Simulation summary

Q: What does r2SCAN+rVV10 give for CuGa (Cmcm, No. 63)?
A: The volume is 13.6 Å³ per atom.

Task: estimate the r2SCAN result for MgMnCd₂ (Fm3̄m, No. 225).
Answer: volume 19.1 Å³ per atom

Q: What does r2SCAN give for Mn₄WN₅ (P6₃/mmc, No. 194)?
A: The volume is 9.6 Å³ per atom.

Q: What does r2SCAN+rVV10 give for NaCl-type strontium sulfide?
A: The volume is 27.2 Å³ per atom.
When SrS (Fm-3m) is measured, the volume is 27.26 Å³/atom (diffraction).